Calculated properties

crystal  space group  case  functional  computed minimum direct band gap [eV]  experiment
Ga4P2AsSb (010)  Cm, #8  8.0 Å thick  HSE06@PBE  2.048  -
WO2  P63/mmc  sheet, 3 layers  PBE0@PBE  3.027  -
2H-MoTe2  P63/mmc  -  HSE06@PBE  1.464  smallest direct gap 1.06 eV (spectroscopic ellipsometry)
MgCdS2 (11-20)  R-3m, #166  7.6 Å thick  HSE06@PBE  1.854  -
alpha-quartz SiO2  P3221  (0001) surface, 9.1 Å film  r²SCAN  4.283  bulk SiO2 (P42/mnm): optical gap 8.75 eV (single crystal, 290 K, optical absorption threshold)
Ag4TiS4 (100)  I-42m, #121  11.8 Å thick  HSE03  1.580  -
Al2CS  R3m  -  HSEsol  2.679  -
lanthanum yttriate (LaYO3)  P3m1, #156  (11-20) surface plane, 3.8 Å thick  GGA-PBEsol  3.179  -